Calculated properties

Calculations on the cobalt vanadium sulfide CoVS4 in Cmmm with DFT-PBE yield a D(E) averaged from about 0.2 eV below to about 0.2 eV above E_F of 0.755 states/eV per atom. With DFT-PBEsol, we obtain for the cobalt nickel silicide Co3NiSi8 in Pmmm a formation energy of -0.58 eV per atom. Calculations on Ag3Sn in Fm-3m with PET-OMat-S (machine-learned potential) yield a mean atomic volume of 19.7 Å3/atom. In experiments on Ag3Sn (Pmmn), the volume is 18.49 Å³/atom (diffraction). Calculations on L10 GaMn in P4/mmm with r2SCAN+rVV10 (remark: not the ground state; doubtful: it relaxed to a cell whose proportions differ from the given one's by over 8%) yield a mean atomic volume of 14.6 Å3/atom. Calculations on the lithium silver fluoride LiAgF2 in Pmn21 with DFT-r2SCAN (remark: doubtful: it includes the strain energy of another functional's geometry) yield a formation energy of -2.10 eV per atom. With DFT-PBE, we obtain for Pt3Ga2Sn2 in Cm a formation energy of -0.49 eV per atom. Calculations on antiperovskite Mn3GaC in Pm-3m (moments aligned ferromagnetically) with DFT-PBEsol yield a mean atomic volume of 10.7 Å3/atom. Experimentally, Mn3GaC (Pm-3m) has a volume of 11.83 Å³/atom (diffraction). With DFT-HSE06, we obtain for BaMnAsCl in Cm a net spin moment of 0.00 μB per atom.